Simulation summary

rock-salt MgSe [No. 225] / DFT (PBE) / VRH Poisson's ratio 0.222 / longitudinal wave velocity of the polycrystalline aggregate 5.315 km/s / v$_{t}$ (polycrystal) 3.178 km/s / θ$_{D}$^el 380.1 K
In$_{4}$AlP$_{2}$Sb$_{3}$ [No. 160], in the unit cell of In$_{4}$AlAs$_{2}$Sb$_{3}$ / HSE06+D3(BJ) / calculated bandgap 0.0 eV
Sc$_{2}$In$_{3}$GaN$_{6}$ [No. 8], +2.4% equibiaxial strain in (001) / hybrid DFT (HSE06) / calculated bandgap 2.0 eV
InGaN$_{2}$ [No. 156], P3m1-ordered, unlike-pair fraction 50% / HSE06@PBE / calculated bandgap 1.5 eV; vs measured: In0.5Ga0.5N (alloy, wurtzite, P63mc): band gap = 1.75 eV (film, 295 K, optical absorption)
rutile TiO$_{2}$ [No. 136] / PBE0 / calculated bandgap 4.1 eV; vs measured: band gap = 3.03 eV (rutile, bulk)
B2 TiFe, +2.4% equibiaxial strain in (001) / DFT (PBE) / mean Fermi velocity ⟨v$_{F}$⟩ 4.129 10⁵ m/s / strain energy 19.68 meV/atom / avg. in-plane stress (+ = tension) 9.695 GPa
NbWS$_{4}$, free-standing 2D crystal / PW91+SOC (remark: doubtful: it includes the strain energy of another functional's geometry) / E$_{f}$ -0.9 eV atom⁻¹
YTaO$_{4}$ [No. 115] / SevenNet-l3i5 (machine-learned potential) / cell volume per atom 12 Å3/atom; vs measured: YTaO4 (P2/c): volume = 12.21 Å³/atom (diffraction)
Ge2Bi2S2Te3 [Cm] / DFT (r2SCAN) (remark: doubtful) / average electron effective mass 0.22 m0
B2 NiAl [Pm-3m], on the lattice of RuAl / DFT (PBE) / average DOS within approximately ±0.2 eV of the Fermi level 0.474 states/eV per atom / mean Fermi velocity ⟨v$_{F}$⟩ 6.836 10⁵ m/s / maximum spin magnetic moment on a single atom 0.000 μ_B / intraband plasma frequency ω$_{p}$ (isotropic average) 6.697 eV / bulk resistivity × MFP, directional mean 7.880 10⁻¹⁶ Ω m²
chalcopyrite AgGaS$_{2}$ / MACE-MPA-0 (machine-learned potential) / second-order elastic constant C$_{44}$ 27.76 GPa / VRH Poisson's ratio 0.351 / longitudinal wave velocity of the polycrystalline aggregate 4.265 km/s / v$_{t}$ (polycrystal) 2.042 km/s / θ$_{D}$^el 243.2 K; vs measured: C44 = 24.1 GPa (tetragonal, single crystal, 298 K), Poisson's ratio = 0.37, Debye temperature = 255 K (single crystal)
HfNbRu$_{2}$Mo$_{4}$ [No. 123] / DFT (r2SCAN) / calculated bandgap 0.0 eV
Mo$_{2}$Ti$_{3}$N$_{5}$ [No. 71] / PET-OMat-S (machine-learned potential) (remark: without LO-TO splitting) / highest-frequency Γ mode without LO–TO splitting 648 cm-1
ZnSnO$_{2}$ [No. 99], in the unit cell of CdSnO$_{2}$ / PBE+D3(BJ) / harmonic average of the effective mass of holes over crystal directions 1.182 m0
In$_{5}$PAs$_{4}$ [No. 8], -4.5% equibiaxial strain in (001) / HSEsol / calculated lowest direct bandgap 0.524 eV
antiperovskite Fe$_{3}$AlC / DFT (PBEsol) / lattice parameter a 3.713 Å / calculated density 6.702 g cm⁻³ / avg. NN distance r$_{NN}$ 2.010 Å; vs measured: a = 3.758 Å (CaTiO3 type)